crystal & space group & case & theory & result & experiment \\
\hline
trigonal Ga$_{2}$InN$_{3}$ & P3m1, #156 & (0001) plane strained biaxially by -1.2% & PBEsol & cell volume per atom 12.5 Å³ per atom & - \\
MgSnO3 & P21/m & -3% biaxial strain in the (001) plane & rVV10 & lowest zone-center optical phonon frequency (negative if imaginary) 76.73 1/cm & - \\
monoclinic AgFrF$_{5}$ & C2/m, #12 & - & PET-MAD-S 1.6 (machine-learned potential) & enthalpy of formation -1.75 eV atom⁻¹ & - \\
monoclinic Hf$_{3}$Sr$_{2}$S$_{8}$ & C2/m, #12 & under 4 GPa pressure & PBEsol & calculated E$_{gap}$ 1.37 eV & - \\
monoclinic calcium tellurate (CaTeO$_{4}$) & P2/c, #13 & - & GW (G0W0@HSE06) & calculated direct gap E$_{g}$,dir 5.131 eV & - \\
monoclinic ZrCaGeO$_{5}$ & C2/c, #15 & (001) plane strained biaxially by +0.8% & PBEsol & static dielectric constant ε$_{0}$ 27.5 & - \\
orthorhombic GaInY$_{2}$ & Amm2, #38 & - & PBEsol & electron-phonon resistivity at 300 K 43.9 μΩ cm & - \\
orthorhombic AlNb & Cmcm, #63 & - & r2SCAN & electron-phonon resistivity at 300 K 20.6 μΩ cm & - \\
monoclinic InAuTe$_{4}$ & C2/m, #12 & (001) plane strained biaxially by +1.5% & r2SCAN & average DOS within approximately ±0.2 eV of the Fermi level 0.293 states/eV per atom; energy difference ΔE with respect to the unstrained lattice 1.925 meV per atom; half-trace of the in-plane stress tensor (compression negative) 0.720 GPa & - \\
Cu2MnSiSe4 & I-42m & - & r2SCAN & enthalpy of formation -0.52 eV atom⁻¹ & - \\
monoclinic GaAuZr & C2/m, #12 & - & r2SCAN & average DOS within approximately ±0.2 eV of the Fermi level 0.662 states/eV per atom; polarization-averaged intraband plasma energy 4.176 eV; bulk resistivity × MFP, directional mean 12.81 10⁻¹⁶ Ω m² & - \\
cubic perovskite cesium cadmium chloride & - & - & evGW0@r²SCAN & calculated E$_{gap}$ 4.25 eV & CsCdCl3 (P63/mmc): optical gap 4.75 eV (optical absorption) \\